DFT results

monoclinic Sr2Sb2O2S3 (space group C2/m, no. 12) was studied in HSE, where its theoretical max. energy gap near EF equals 1.665 eV and its theoretical E_LUMO − E_HOMO equals 1.665 eV. Experimentally, Sr2Sb2O2S3 (P21/c) has a band gap of 2.44 eV (powder, diffuse reflectance).
Within HSE, a V_O⁰ center in monoclinic Pb3TeO4I2 (space group C2, no. 5) (30-atom simulation cell) is found to have a theoretical max. energy gap near EF of 1.970 eV and a theoretical E_LUMO − E_HOMO of 1.970 eV.